[r2SCAN meta-GGA] Hf3AlN [Cmcm], substitutional Pb impurity at the Hf site (14-fold site), on 1 of 18 sublattice sites: length of lattice vector a = 3.266 Å, length of lattice vector b = 11.40 Å, length of lattice vector c = 9.033 Å, ⟨d_NN⟩ (dopant site, 2-fold coordination) = 2.509 Å, relative change in mean atomic volume = 1.243 %
[SevenNet-l3i5 (machine-learned potential)] InSn2Sb [I-42d]: heat of formation = 0.11 eV/atom
[r2SCAN meta-GGA] SrTcO3 [Imma], neutral O vacancy defect (5-fold site), 30-atom supercell, elemental reference states: defect formation enthalpy ΔH_f = 4.11 eV
[r2SCAN-L] ZrMo3S7Cl [P1], short dopant–dopant distance (remark: doubtful: it includes the strain energy of another functional's geometry): E_int of the pair (< 0 for attraction) = 0.376 eV
[DFT (PBEsol)] ordered In0.2Ga0.8As [I-4m2]: B_0 = 66 GPa
[r2SCAN meta-GGA] ZrFe6Ge6 [P6/mmm] (remark: not the ground state; doubtful): volume per atom = 14.0 Å³ per atom; vs measured: volume 13.59 Å³/atom (diffraction)
[HSE06 hybrid DFT] Y2ZnAl [P4/mmm], (110) facet, film thickness 10.0 Å: density of states within about 0.2 eV of the Fermi energy = 0.680 states/eV per atom
[HISS] Li4Ba3Bi4 [C2/m], neutral native Ba interstitial, 33 atoms/cell: density of states within about 0.4 eV of the Fermi energy = 0.069 states/eV per atom
[DFT (PBEsol)] CsSnFBr2 [P-1], neutral Cs vacancy defect, 30-atom supercell, elemental reference states (remark: doubtful: it relaxed to a cell whose proportions differ from the given one's by over 8%): defect formation enthalpy ΔH_f = 4.16 eV
[r2SCAN+SOC] Ag5CuAl4 [Pm]: density of states within about 0.4 eV of the Fermi energy = 0.251 states/eV per atom
[r2SCAN meta-GGA] Sr5Ca2 [C2/c], (001) surface, 10.6 Å film (remark: doubtful: it includes the strain energy of another functional's geometry): specific surface energy = 0.50 J/m2
[r2SCAN meta-GGA] Sr7H12Br2 [P-6], neutral Br vacancy defect (23-fold site), 63 atoms/cell: total spin moment per cell = 1 Bohr magnetons, maximum local spin moment = 0.014 Bohr magnetons
[rMS-RPBEl] La2Rh3AuGa4 [P-4m2], neutral Rh vacancy defect (4-fold site), 30 atoms/cell: density of states within about 0.4 eV of the Fermi energy = 0.675 states/eV per atom
[r2SCAN meta-GGA] Hf2TiPt9 [P4/mmm]: density of states within about 0.4 eV of the Fermi energy = 0.367 states/eV per atom
[HSE06 hybrid DFT] Ge3Sb2Se2Te4 [Cm], neutral Te vacancy defect (site 2 of 4), 33-atom supercell, elemental reference states (remark: doubtful: it includes the strain energy of another functional's geometry): defect formation enthalpy ΔH_f = 1.48 eV
[r2SCAN+D3(BJ)] CsHSe [R3m], substitutional Te impurity at the Se site, on 1 of 16 sublattice sites: computed maximum gap around the Fermi energy = 3.172 eV, computed energy gap between occupied and unoccupied states = 3.172 eV
[HSE06 hybrid DFT] Bi2Te3, neutral Bi vacancy defect (5-fold site) in a sheet, 30 atoms/cell: computed maximum gap around the Fermi energy = 1.013 eV, computed energy gap between occupied and unoccupied states = 1.013 eV, total spin moment per cell = 1 Bohr magnetons, maximum local spin moment = 0.381 Bohr magnetons
[DFT-LDA] Ca2Mg3Y [P4/mmm]: density of states within about 0.2 eV of the Fermi energy = 1.052 states/eV per atom
[HISS+SOC] AuBi, thin (110)-oriented layer, ca. 10 Å thick, outermost gold exchanged for copper (remark: doubtful): density of states within about 0.2 eV of the Fermi energy = 0.468 states/eV per atom
[HSEsol] BaPbTa15O32 [R3]: computed band gap = 0.00 eV
[PET-OMat-S (machine-learned potential)] RbNaTeBr6 [P312]: volume per atom = 41.3 Å³ per atom
[r2SCAN meta-GGA] Hf5Ni [P2/m]: volume per atom = 20.1 Å³ per atom
[HSE06 hybrid DFT] ordered In0.4Ga0.6As0.4Sb0.6 [Imm2], (100) facet, film thickness 8.6 Å: IP = 4.90 eV
[r2SCAN+SOC] MgLaSc2Pd4 [R-3m]: density of states within about 0.4 eV of the Fermi energy = 0.612 states/eV per atom
[HSE06 hybrid DFT] CsSrSbBr6 [P312], neutral Sb-on-Br antisite, 27 atoms/cell: computed maximum gap around the Fermi energy = 2.074 eV, computed energy gap between occupied and unoccupied states = 2.074 eV, total spin moment per cell = 2 Bohr magnetons, maximum local spin moment = 1.137 Bohr magnetons
[MACE-MPA-0 (machine-learned potential)] Zr2Ru2Ir3Rh [Fmmm]: B_0 = 238 GPa
[rVV10] Cu2Bi2O2SSe [P4mm]: computed E_g^dir = 0.424 eV; vs measured: BiCuOS0.5Se0.5 (alloy, P4/nmm): band gap 0.89 eV (infrared diffuse reflectance)
[BLYP] MgO [P63mc], (11-20) facet, film thickness 8.1 Å: conduction band minimum below the vacuum level = 2.38 eV; vs measured: MgO (Fm-3m): electron affinity 1 eV
[PET-OMat-S (machine-learned potential)] Fe5Si3 [P63/mcm], substitutional Ir impurity at the Fe site (8-fold site), on 1 of 20 sublattice sites: substitution energy E_sub = 0.62 eV
[rSCAN] CPb3 [Pmmn]: density of states within about 0.4 eV of the Fermi energy = 0.424 states/eV per atom
[DFT (PBEsol)] LaCr2P2 [I4/mmm], (101) surface, 10.7 Å film (remark: doubtful): electron work function = 4.36 eV
[r2SCAN+rVV10] L12 Fe3Pt: density of states within about 0.4 eV of the Fermi energy = 0.848 states/eV per atom, spin polarisation of the electronic states near the Fermi level = -75.60 %, maximum local spin moment = 3.094 Bohr magnetons; vs measured: ordered moment 2.7 μB (ordered fcc, for Fe)